We ran r2SCAN on Ca6ZrSe8 in Fm-3m and found that its minimum optical phonon frequency ω_min at the Γ point (imaginary modes negative) is 78.54 1/cm, its average electronic part of the relative permittivity is 5.350, its direction-averaged n(0) is 2.313 and its birefringence n∥ − n⊥ relative to the optic axis is 0.000. We ran r2SCAN+D3(BJ) on γ-GaSe in R3m and found that its minimum optical phonon frequency ω_min at the Γ point (imaginary modes negative) is 59.77 1/cm, its mean phonon thermal conductivity κph at a temperature of 300 K is 18.07 W/m·K, its κL perpendicular to c at 300 K is 26.27 W/m·K, its c-axis phonon thermal conductivity κph at T = 300 K is 1.662 W/m·K and its average κL at 300 K (isotopically pure) is 19.01 W/m·K. Experiment gives GaSe (P-6m2) a thermal conductivity of 2 W/(m K) (single crystal, along c, 300 K, read from curves of Guseinov & Rasulov 1966) and a thermal conductivity of 16.2 W/(m K) (single crystal, in the basal plane, 300 K, read from curves of Guseinov & Rasulov 1966).